| Crystal | Functional | Spin moment of iron [μB] | observed |
|---|---|---|---|
| wüstite (FeO) | LDA | 3.08 | ordered moment 4.03 μB (for Fe, for the composition Fe₀.₉₉O, at 8 K, by neutron diffraction, on a powder) |